First-principles data

TaNbO5 (tantalum niobium oxide) in Cc, no. 9, n-type carriers | HSE06 + spin-orbit coupling | Seebeck coefficient α for a doping density of 1e+18/cm³ at 600 K: -642 μV/K | Seebeck coefficient α for a doping density of 1e+19/cm³ at 600 K: -444 μV/K | Seebeck coefficient α for a doping density of 1e+20/cm³ at 600 K: -253 μV/K | Seebeck coefficient α for a doping density of 1e+21/cm³ at 600 K: -102 μV/K
Sr2P2TeO9 in P-1, electrons | r2SCAN + spin-orbit coupling | Seebeck coefficient α for a doping density of 1e+18/cm³ at 600 K: -667 μV/K | Seebeck coefficient α for a doping density of 1e+19/cm³ at 600 K: -469 μV/K | Seebeck coefficient α for a doping density of 1e+20/cm³ at 600 K: -271 μV/K | Seebeck coefficient α for a doping density of 1e+21/cm³ at 600 K: -80 μV/K
F2GeO in Pnna, no. 52, p-type conduction | r2SCAN + spin-orbit coupling (remark: The holes are so heavy that they may hop rather than move in bands, which the calculation assumes) | Seebeck coefficient α for a doping density of 1e+18/cm³ at 300 K: 844 μV/K | Seebeck coefficient α for a doping density of 1e+19/cm³ at 300 K: 646 μV/K | Seebeck coefficient α for a doping density of 1e+20/cm³ at 300 K: 447 μV/K | Seebeck coefficient α for a doping density of 1e+21/cm³ at 300 K: 249 μV/K
GaAl2Sb3 (gallium aluminum antimonide) in Cc, no. 9, p-type conduction | r2SCAN + spin-orbit coupling (remark: The undoped crystal's own electrons and holes change the coefficient by 10 μV/K or more up to 10¹⁸ per cm³ at 900 K, and the second set's often at heavier doping and lower temperature too. Those values hang on the gap, and on giving electrons and holes the same relaxation time. r2SCAN usually makes a gap too narrow. HSE06 gives these bands a gap of 1.35 eV) | peak thermoelectric power factor per relaxation time at 600 K for a thermopower magnitude of 100 μV/K or more: 16 ×10¹⁰ W/(m K² s) | peak thermoelectric power factor per relaxation time at 900 K for a thermopower magnitude of 100 μV/K or more: 33 ×10¹⁰ W/(m K² s)
antiferroelectric potassium cyanide, n-type carriers | r2SCAN + spin-orbit coupling | peak thermoelectric power factor per relaxation time at 300 K for a thermopower magnitude of 100 μV/K or more: 6.5 ×10¹⁰ W/(m K² s)
Ba2TiS4 (barium titanium sulfide) in P21/m, no. 11, p-type conduction | r2SCAN + spin-orbit coupling | Seebeck coefficient α for a doping density of 1e+18/cm³ at 300 K: 644 μV/K | Seebeck coefficient α for a doping density of 1e+19/cm³ at 300 K: 446 μV/K | Seebeck coefficient α for a doping density of 1e+20/cm³ at 300 K: 252 μV/K | Seebeck coefficient α for a doping density of 1e+21/cm³ at 300 K: 78 μV/K
YF3 (yttrium fluoride) in P63/m, no. 176 | r2SCAN (remark: without LO-TO splitting) | highest-frequency Γ mode without LO–TO splitting: 470 cm⁻¹; vs experiment: YF3 (Pnma): highest zone-centre phonon = 514 cm⁻¹ (295 K, polarized Raman)
SrGaS3 (strontium gallium sulfide) in P-1, no. 2 | r2SCAN | Sr root mean square displacement (1D RMSD) at 0 K: 0.049 Å | Ga root mean square displacement (1D RMSD) at 0 K: 0.045 Å | S root mean square displacement (1D RMSD) at 0 K: 0.057 Å